cubic Na [#229], -2.25% equibiaxial strain in (111)
functional: r2SCAN meta-GGA
density of states within about 0.2 eV of the Fermi level: 0.437 states/eV per atom
mean Fermi velocity: 11.24 10⁵ m/s
Drude plasma energy (mean over directions): 6.185 eV
Drude plasma energy (in the basal plane): 6.192 eV
Drude plasma energy (along c): 6.170 eV
resistivity times mean free path, ρλ (mean over directions): 14.05 10⁻¹⁶ Ω m²
experimental value: unstrained Na (Im-3m): plasma energy 5.7 eV (by fitting optical data), plasma energy 5.91 eV (from optical plasma edge, core polarisation neglected); unstrained Na (bcc, Im-3m): plasma energy 5.71 eV (optical)